DFT results

formula, space group, case, method, remark, result
trigonal NaVTeO6, P3, -, r²SCAN+U, -, density 4.34 g/cm³; energy above competing phases 34 meV/atom
rhombohedral AcHfN2, R-3m, -, r2SCAN meta-GGA, -, volume 15.2 Å³/atom
tetragonal AlSbO4 (aluminium antimonate), I4_1md, (110) surface, r2SCAN meta-GGA, -, surface energy 1.49 J/m2
titanium tin carbide MAX phase, -, -, r2SCAN meta-GGA, -, net moment 0.00 μB/atom
cubic perovskite caesium calcium chloride, Pm-3m, -, "a hybrid's calculation of manganese's light (HSE06 ΔSCF on r²SCAN+U's structure, scaled to measurement)", -, energy of Mn²⁺'s emission 2.25 eV
monoclinic disodium carbonate, -, -, r2SCAN meta-GGA, -, theoretical band gap 4.89 eV
Na3TbCl6, Pca21, -, r2SCAN meta-GGA, -, energy of formation -2.31 eV/atom
orthorhombic SrAl2, Imma, -, r2SCAN meta-GGA, -, volume 25.1 Å³/atom
"Au3Pd/Pd/Pt(111) at +1.5% strain, 400 °C, 10000 Pa", -, -, RPBE, counted from water less hydrogen, energy of adsorbed O 2.54 eV
Ga-doped Ge (10^20.05 cm⁻³) grown at 700 °C, -, -, r²SCAN, an upper limit, log10 of the compensating charge per cm³ 12
trigonal PbSn2S6(0001) surface, P-31m, -, r²SCAN+rVV10, -, surface energy 0.14 J/m2
LuOCl, R-3m, (0001) surface, band alignment in G0W0 (on r²SCAN's bands), -, ionisation energy by G0W0 9.49 eV; electron affinity by G0W0 at the most stable face 2.55 eV
tetragonal Mg2SnSe4, I-4, -, r²SCAN+rVV10, -, volume 27.5 Å³/atom
rhombohedral KBiF6 (potassium hexafluorobismuthate(V)), R-3m, -, r2SCAN meta-GGA, -, energy of formation -2.38 eV/atom
Ge impurity in Al15Ga33N48 strained by +1%, -, -, HSE (32% exact exchange), -, energy over the unstrained binaries 4 meV per cation
"CdTe: CdTe with 2 Cl added and 3 Te removed, in charge state +2, structure 61010a", -, -, PBEsol, -, energy from the start -0.32 eV